First-principles data

W5In6O24 (space group P2, no. 3) / r²SCAN / computed band gap 1.5 eV
Cu2Mn2Li3P3 (space group I4mm, no. 107) / r²SCAN / magnetic moment per atom 0.0 μB/atom
BiCuIn2Te2 (space group I-4m2) / HSE06 / volume 33 Å³/atom
MnBaGe (space group P4/nmm, no. 129) / PBE / volume 30 Å³/atom [experiment: volume 26.93 Å³/atom (diffraction)]
rutile niobium dioxide (space group P4_2/mnm, no. 136) / PBE / bulk modulus 234 GPa [experiment: NbO2 (tetragonal, I41/a): bulk modulus 235.8 GPa (298 K, adiabatic, Hill average from single-crystal constants, ultrasonic pulse)]
NiCo2Ta2Si (space group Ama2, no. 40) / r²SCAN / volume 13 Å³/atom
alpha-VBiPb2O6 / r2SCAN+rVV10 / E_f -1.8 eV/atom
monoclinic lanthanum nickel manganite / HSE06 / computed Eg^dir 3.56 eV / crystal density 6.99 g/cm³
Li2B4O7 (space group Pmn21) / DD-r2SCANH / computed band gap 10.1 eV [experiment: Li2B4O7 (I41cd): optical gap 7.3 eV (absorption edge)]
LuCu5S4 (space group Pmc21) / r²SCAN / volume 16 Å³/atom
AgBaGe3 (space group I4mm, no. 107) / r²SCAN / magnetic moment per atom 0.0 μB/atom
AlZnF5 (space group Immm, no. 71) / r²SCAN / high-frequency dielectric constant ε∞ (r2SCAN) 2.10
MnNiF4 (space group I4_1md, no. 109) / r2SCAN+U / largest local moment 4.22 μB / saturation magnetization 0.00 T / ferromagnetic stabilization energy relative to the lowest competing magnetic order -25 meV per magnetic atom
Ni3YP2 (space group P6/mmm, no. 191) / r²SCAN / crystal density 6.72 g/cm³ / atomisation energy per atom 4.92 eV/atom / density of states at the Fermi level 0.47 per eV per atom
alpha-manganese sulfide / r²SCAN / constant-volume dP/dT at 300 K calculated with the r2SCAN functional 3.59 MPa/K
rubidium oxide (space group P6_3/mmc, no. 194) / r²SCAN / E_f -0.9 eV/atom [experiment: Rb2O (antifluorite, Fm-3m): formation enthalpy -330 kJ/mol, or -1.14 eV/atom (298 K)]
Ru3Na6O10 (space group C2, no. 5) / r²SCAN / volume 12 Å³/atom
VCdO3 (space group Pnma, no. 62) / r²SCAN / crystal density 5.23 g/cm³ / E_compound − E_competing phases -2 meV atom⁻¹ / atomisation energy per atom 4.98 eV/atom
Co2Ni3Se5 (space group C2, no. 5) / r²SCAN / crystal density 5.70 g/cm³ / atomisation energy per atom 3.85 eV/atom / density of states at the Fermi level 0.205 per eV per atom
PdLaP (space group P6_3/mmc, no. 194) / PBE / crystal density 7.20 g/cm³ / E_compound − E_competing phases -105 meV atom⁻¹ / atomisation energy per atom 5.13 eV/atom / density of states at the Fermi level 0.20 per eV per atom
Cr2NbO6 (space group C2/m) / r2SCAN+U / E_f -2.5 eV/atom
gadolinium dodecaboride (space group Fm-3m, no. 225) / r²SCAN / crystal density 4.50 g/cm³ / E_compound − E_competing phases 13 meV atom⁻¹ / atomisation energy per atom 6.28 eV/atom / density of states at the Fermi level 0.08 per eV per atom [experiment: density 4.475 g/cm³ (cubic)]
sodium superoxide (space group Immm, no. 71) / r2SCAN+rVV10 / crystal density 2.44 g/cm³ / atomisation energy per atom 3.17 eV/atom / density of states at the Fermi level 0.292 per eV per atom [experiment: NaO2 (Fm-3m): density 2.21 g/cm³]
delafossite ScAgO2 / DD-r2SCANH with spin-orbit coupling / difference between the lowest direct and fundamental band gaps (E_dir − Eg) in DD-r2SCANH 0.67 eV